Calculated properties

formula	symmetry	system	theory	remark	result	lab value
YBCO (Ba2YCu3O7)	-	-	revTPSS, Reuss's bound, as under hydrostatic pressure	-	bulk modulus K 122 GPa	bulk modulus = 125 GPa (adiabatic; optimal oxygen content, O7-δ)
SnP2S6	R3	-	optB88-vdW	-	cell parameter a 6.070 Å; cell parameter along the c axis 19.474 Å	a = 5.999, c = 19.424 Å (layered rhombohedral R3, hexagonal setting)
CeOs4P12	Im-3	-	vdW-DF2	-	bulk modulus K 131 GPa	bulk modulus = 150 GPa (filled skutterudite, LaFe4P12 type, x-ray diffraction)
1T-HfTe2	P-3m1	-	PBE0	-	theoretical Eg^dir 1.72 eV	-
AlBr3	P21/c	-	DFT (LDA)	-	volume 29.2 Å³/atom	volume = 34.16 Å³/atom (293 K, diffraction)
CsNbB2O6	Pmn21	-	DFT-PBEsol	-	enthalpy of formation -2.57 eV atom⁻¹	-
K2CuIn3Se6	C2/c	r2SCAN+rVV10 optimized structure	r2SCAN0	-	theoretical bandgap energy 2.75 eV	-
FeSO4	Pnma	-	PBE+D3	D3 may have made this false	cell parameter a 8.749 Å; lattice parameter b 6.784 Å; cell parameter along the c axis 4.825 Å	a = 8.704, b = 6.801, c = 4.787 Å (293 K, diffraction, on the paper's own axes)